Formula  Symmetry  Theory  Calculated energy gap [eV]  expt.
Hg2SiO4  I41/a  r²SCAN+U  2.90  -
K5AlTe4  Pmmn  r²SCAN+rVV10  2.24  -
NaGeO(AsO4)  C2/c  r²SCANh  4.20  -
Ca2Zn2HfN4  C2/m  HSE  2.44  -
YPt4Al2  P42/mnm  GGA-PBE  0.00  -
ilmenite NaBiO3  R-3  r²SCANh  2.57  band gap = 2.6 eV
ReO(PO4)  C2/c  r²SCAN  0.50  -
D022 TaNi3  I4/mmm  GGA-PBE  0.00  -